Computed values

Calculations on C10H10N8 [P21/c] with r²SCAN+rVV10 yield an energy of formation of 0.03 eV per atom.

Calculations on Sc4NS2 [Cmmm] with r2SCAN yield a resistivity times mean free path along worst axis of 52.8 ×10⁻¹⁶ Ω m².

Calculations on Ni5Al3Si2 [Cmcm] with r2SCAN yield a states at the Fermi level of 0.33 per eV per atom.

Calculations on C16H13BrO2S [P-1] with r²SCAN+rVV10 yield an electrons per atom (filled shells, C 2p) of 2.8, a band centre from the valence band top (filled shells, C 2p) of -5.06 eV, an electrons per atom (filled shells, H 1s) of 0.7, a band centre from the valence band top (filled shells, H 1s) of -5.83 eV, an electrons per atom (filled shells, O 2p) of 4.5 and a band centre from the valence band top (filled shells, O 2p) of -4.21 eV.

With r²SCAN+rVV10, we obtain for SrCa8Bi6 [R-3] an elastic constant (C15) of 2.6 GPa.

Calculations on ErCo5P3 [Pnma] with r2SCAN yield a net moment without 4f moments of 0.00 μB per formula unit.

With r2SCAN, we obtain for MgPt2Zn5 [Immm] a reflectance (450 nm) of 55 %, a reflectance (550 nm) of 64 %, a reflectance (633 nm) of 69 % and a reflectance (650 nm) of 70 %.

When Ba2InIrO6 (P-3m1) is measured, the volume is 14.56 Å³/atom (diffraction). Calculations on Ba2InIrO6 [Fm-3m] with r2SCAN yield a volume of 13.9 Å³ per atom.

With r2SCAN, we obtain for HfPd4Zn2Ga [P4/mmm] an interband ε2 (3 eV) of 14 and an interband ε2 (5 eV) of 8.4.

With r2SCAN, we obtain for Ti2AuAl2 [P4/mbm] a resistivity times mean free path along worst axis of 50.0 ×10⁻¹⁶ Ω m².

Calculations on Dy3Sc2S7 [C2/m] with r2SCAN yield an electrons per atom (filled shells, Dy 5d) of 1.9, an electrons per atom (filled shells, Sc 3d) of 1.7, an electrons per atom (filled shells, S 3p) of 4.8 and a band centre from the Fermi level (filled shells, S 3p) of -4.39 eV.

With r²SCAN+rVV10, we obtain for Cs3SI [Pnma] a mean Bader basin volume (Cs) of 41.6 Å³, a mean Bader basin volume (S) of 44.3 Å³ and a mean Bader basin volume (I) of 60.9 Å³.

With r²SCAN+rVV10 shifted to the HSE06 gap, we obtain for ordered Na3Sb0.5P0.5 [P-6m2] a theoretical onset above band gap of 0.17 eV, an onset of direct absorption at 10 per μm of 2.28 eV, a direct absorption at 589 nm of 7.3 per μm and an efficiency of an ideal solar cell 0.5 μm thick by direct absorption of 24.9 %.

With r²SCAN+rVV10, we obtain for CuB2C8N8 [C2/m] an electron mass within layers of 12 m_e, an electron density of states mass of 14 m_e, an effective density of conduction states at 300 K of 1.2e+21 per cm³, a distance to the next conduction band of its spin of 2.63 eV, a distance to the conduction bottom of the other spin of 2.67 eV and a hole mass within layers of 38 m_e.

Calculations on Ag2Zn2Cl7 [C2/m] with r²SCAN+rVV10 yield a mean electron mass of 2.20 electron masses.

Calculations on DyMoO4Br [P-1] with r2SCAN yield an electrons per atom (filled shells, Dy 5d) of 1.2, a band centre from the valence band top (filled shells, Dy 5d) of -3.89 eV, an electrons per atom (filled shells, Mo 4d) of 3.4, a band centre from the valence band top (filled shells, Mo 4d) of -5.42 eV, an electrons per atom (filled shells, O 2p) of 4.7 and a band centre from the valence band top (filled shells, O 2p) of -3.75 eV.